Calculated properties

Within G0W0 with the Bethe-Salpeter equation (from r²SCAN), LaZrSbO6 [P312, No. 149] is found to have a calculated optical energy gap from BSE on top of G0W0 of 5.37 eV, a lowest G₀W₀-BSE excitation energy at Q = 0 of 5.40 eV and a calculated E_b of the optical-gap exciton of 0.47 eV.
Within r²SCAN with the coupling to phonons, C14 Laves phase KNa2 is found to have a Sommerfeld coefficient γ (r2SCAN, SOC-corrected where applicable) of 4.57 mJ/(mol K²).
Within r²SCAN, the (013) facet of Lu2WO6 [P2/c, No. 13] is found to have a surface energy of 1.02 J/m2.
Within r²SCAN, MnAl2Si [P63/mmc, No. 194] is found to have a heat of formation of -0.19 eV per atom.
Y3Se2S2 [C2/m, No. 12] was studied in PBEsol, where its square-wire resistivity ρ (w = 8 nm, T = 300 K) equals 56.7 μΩ-cm.
The (001) facet of Zr2V2C3 [C2/m, No. 12] was studied in r²SCAN, where its surface energy equals 2.38 J/m2.
1T-CoTe2 was studied in r²SCAN+rVV10, where its average volume per atom equals 22.5 Å³/atom. Experimentally, CoTe2 (Pnnm) has a volume of 21.60 Å³/atom (diffraction).
LaAgOTe [P4/nmm, No. 129] was studied in DD-RSH-CAM with spin-orbit coupling, where its calculated smallest vertical gap relative to the band gap E_g, both from DD-RSH-CAM equals 0.00 eV.
CaLa2Cu2O6 [I4/mmm] was studied in r²SCAN+U, where its heat of formation equals -2.61 eV per atom.
Within r²SCAN, ScHfSn [P63/mmc, No. 194] is found to have an imaginary part of the interband dielectric function averaged over 800–2500 nm of 22.9, an average 700–1350 nm optical absorption per particle volume for a small spherical nanoparticle in water of 6.2 μm² per μm³ and an average 400–700 nm optical absorption per particle volume for a small spherical nanoparticle in water of 14.6 μm² per μm³.
Y3RhO6 [R-3, No. 148] (gap: G0W0, wavelength: 193, period: 100, width: 30, height: 150) was studied in r²SCAN with the gap of G0W0 from r²SCAN, with independent particles, where its film RI at 193 nm equals 2.79 and its imaginary part of the film's refractive index at 193 nm equals 0.99.
Nb6Cu7 [R-3m] was studied in r²SCAN, where its density ρ equals 8.87 g/cm3, its decomposition energy ΔE_d (compound minus competing phases) equals 36 meV atom⁻¹, its atomization energy per atom equals 5.03 eV per atom and its density of states at the Fermi level equals 0.73 per eV per atom.
HgSnAs2 [I-42d] was studied in r²SCAN+rVV10, where its elastic shear modulus equals 25 GPa and its Young modulus equals 66 GPa.
Within r²SCAN, the (10-12) facet of PaPt2Al [P63/mmc, No. 194] is found to have a workfunction of 3.67 eV.
Within Boltzmann equation in r²SCAN+rVV10, InAsSe [Pbam, No. 55] (temperature: 300) (remark: relaxed again to a volume 9% smaller than its try's) is found to have a κ_l,avg at T = 300 K (r²SCAN) of 4.34 W/(m·K), a smallest principal value of the lattice thermal conductivity tensor at 300 K from the Boltzmann transport equation with r²SCAN of 0.82 W/(m·K), a lattice thermal conductivity anisotropy ratio κ_max/κ_min at 300 K (BTE, r2SCAN) of 13.05, a mean relative spectral width of the phonon modes at 300 K from Boltzmann transport theory at the r²SCAN level of 0.77 % and a Wigner coherence term as a fraction of the total lattice thermal conductivity at 300 K (r2SCAN, Boltzmann transport) of 1.55 %.
Pt2Te [Fm-3m, No. 225] was studied in r²SCAN+rVV10, where its plasma frequency ω_p along a equals 5.51 eV, its ħω_p,b equals 5.51 eV, its c-axis plasma frequency equals 5.51 eV and its plasma frequency maximized over polarization directions equals 5.51 eV.
CrSbS3 [Pnma] was studied in r²SCAN+rVV10, where its elastic shear modulus equals 33 GPa and its Young modulus equals 80 GPa.
Within PBEsol, La2MgGeO6 [P21/c, No. 14] is found to have an average volume per atom of 11.7 Å³/atom.
Within HSE06, Rb3Y(BO3)2 [Pnnm, No. 58] is found to have a calculated VBM–CBM gap of 4.85 eV.
Within HSE06, Mg2Al2S5 [P-3m1, No. 164] is found to have an average volume per atom of 20.9 Å³/atom.
Ho3GaTe2 [C2/m, No. 12] was studied in r²SCAN+rVV10, where its average volume per atom equals 27.4 Å³/atom.
Within linear response in r²SCAN, Sc5Zr3N8 [R-3m, No. 166] is found to have an EPC constant λ of 0.37.
SrCaCrNbO6 [Pc, No. 7] was studied in Boltzmann equation in r²SCAN+U, where its proportion of κ_lat due to intermode phonon tunnelling at 600 K (Boltzmann transport, r²SCAN+U) equals 32.31 % and its mean phonon Γ/ω at 600 K (r2SCAN+U BTE) equals 4.89 %.
Within r²SCAN, Pb2YSbO6 [C2/c, No. 15] is found to have a density ρ of 8.28 g/cm3, a decomposition energy ΔE_d (compound minus competing phases) of 12 meV atom⁻¹ and an atomization energy per atom of 5.00 eV per atom.
La4As3S [Cmmm] was studied in r²SCAN, where its density ρ equals 5.87 g/cm3, its decomposition energy ΔE_d (compound minus competing phases) equals 3 meV atom⁻¹, its atomization energy per atom equals 5.43 eV per atom and its density of states at the Fermi level equals 0.26 per eV per atom.
Within r²SCAN+DMFT at 600 K with a fixed double counting, Fe3AlSi2 [P6/mmm, No. 191] is found to have a DMFT-calculated visible light transmission (VLT) through a 10 nm metal layer of 34 %, a paramagnetic gap from the DMFT optics calculation of 0.0 eV, a conductivity spectral weight from 0 to 0.5 eV in DMFT, normalised to its band-theory value of 72 %, an optical absorption coefficient α at λ = 5000 nm (DMFT) of 34.2 per μm, a reflectance at a wavelength of 5000 nm from dynamical mean-field theory of 86 % and a DMFT solar absorptance of a flat surface of 45.8 %.
The (103) facet of Sc3AgS [Pnma, No. 62] was studied in r²SCAN, where its surface energy equals 1.26 J/m2.
Ba2InO3Cl [P4/nmm, No. 129] was studied in r²SCAN+rVV10, where its average volume per atom equals 19.0 Å³/atom.
Within r²SCAN+rVV10, Bi2MnSe4 [C2/m, No. 12] is found to have a net magnetization of 0.00 μB/atom.
Within r²SCAN+rVV10, ZnAl2Si [P4/mmm, No. 123] is found to have a compression modulus of 89 GPa.
Within r²SCAN, the (001) surface of Ni3Sn4 [C2/m] (no spin) is found to have a workfunction of 4.37 eV.
YGe2 [Cmmm, No. 65] was studied in r²SCAN, where its intermediate-to-maximum principal plasma frequency ratio equals 0.91, its fraction of incident solar radiation absorbed by a flat surface equals 39 %, its daylight transmittance at a film thickness of 10 nm equals 23 %, its plasmonic figure of merit −ε′/ε″ at 633 nm equals 0.30, its reflectance R at λ = 633 nm equals 61 % and its reflectance contrast between polarisations at 633 nm equals 9 points.